Computed values

BaAu2P4 [Fddd], at 2 GPa; DFT-HSE06; lattice constant a: 6.439 Å; lattice constant b: 8.885 Å; lattice constant c: 21.71 Å; density: 7.007 g/cm³; mean distance to the nearest neighbour: 2.396 Å; shortest distance from P to its first shell of neighbours: 2.189 Å; vs experiment: BaAu2P4 (Fddd): a = 6.517, b = 8.867, c = 21.844 Å (293 K, diffraction, on the paper's own axes)
Al3Fe2RhTa3 [P-62m, No. 189]; DFT-PBEsol; elastic constant C44: 114.1 GPa; Poisson's ratio (Hill average): 0.333; longitudinal speed of sound in a polycrystal: 5.370 km/s; transverse speed of sound in a polycrystal: 2.687 km/s; elastic Debye temperature: 369.0 K
Ba3CrO9Ta2 [C2/m, No. 12]; DFT-r2SCAN; largest spin moment on one atom: 3.640 μB
Br4Cl2Cs2Rh [I4/mmm, No. 139]; DFT-PBEsol; energy of formation: -1.22 eV/atom
C10H6S2 [P-1], at 0.5 GPa; evGW0@r2SCAN; theoretical band gap: 4.59 eV
Co2GePd2Si [P4mm, No. 99]; PBEsol+DMFT; largest lasting moment of a d shell in the paramagnet: 0.675 μB; largest instantaneous moment of a d shell: 1.502 μB; mass enhancement of the quasiparticles: 2.030
alpha-La2O6W, -0.75% (001) biaxial strain; r2SCAN+rVV10; hole mass (harmonic mean over directions): 2.604 m_e
gamma-glycine (C2H5NO2) [P31, No. 144]; HLE17; theoretical band gap: 5.70 eV; vs experiment: optical gap 4.86 eV (UV-vis transmission)
CoCrPd6 [P4/mmm, No. 123]; PET-OMat-S (machine-learned potential) (remark: not the ground state; without LO-TO splitting); top optical phonon: 215 cm-1
MgZnGa2Al2O8 [Imm2], -1% biaxial strain in the (001) plane; GW (G0W0@r2SCAN); theoretical band gap: 6.14 eV
GeLi2MnSe4 [I-42m, No. 121], 120° spiral spin structure; DFT-HSE06; largest spin moment on one atom: 4.410 μB; energy relative to the parallel start: -4.744 meV per Mn atom
Cr6HfP4 [P-6m2, No. 187]; DFT-PBEsol; lowest optical phonon at the zone centre (negative if imaginary): 90.93 cm⁻¹
Ag3Ta [P4/nmm, No. 129]; PET-MAD-S 1.6 (machine-learned potential); volume: 17.5 Å³/atom
Co4Pd4PtCu4 [I4/m]; BEEF-vdW; net moment: 0.65 μB/atom
B8MnV5 [C2, No. 5], -1.5% (100) biaxial strain; DFT-r2SCAN; net moment: 0.16 μB/atom
AsO8VY2 [I-4, No. 82]; DFT-HSE06; onset of strong absorption (10 per μm): 4.787 eV; reflectance at 589 nm: 11.88 %; refractive index at 589 nm: 2.052; extinction coefficient at 589 nm: 0.000; refractive index at 193 nm: 2.250; extinction coefficient at 193 nm: 0.566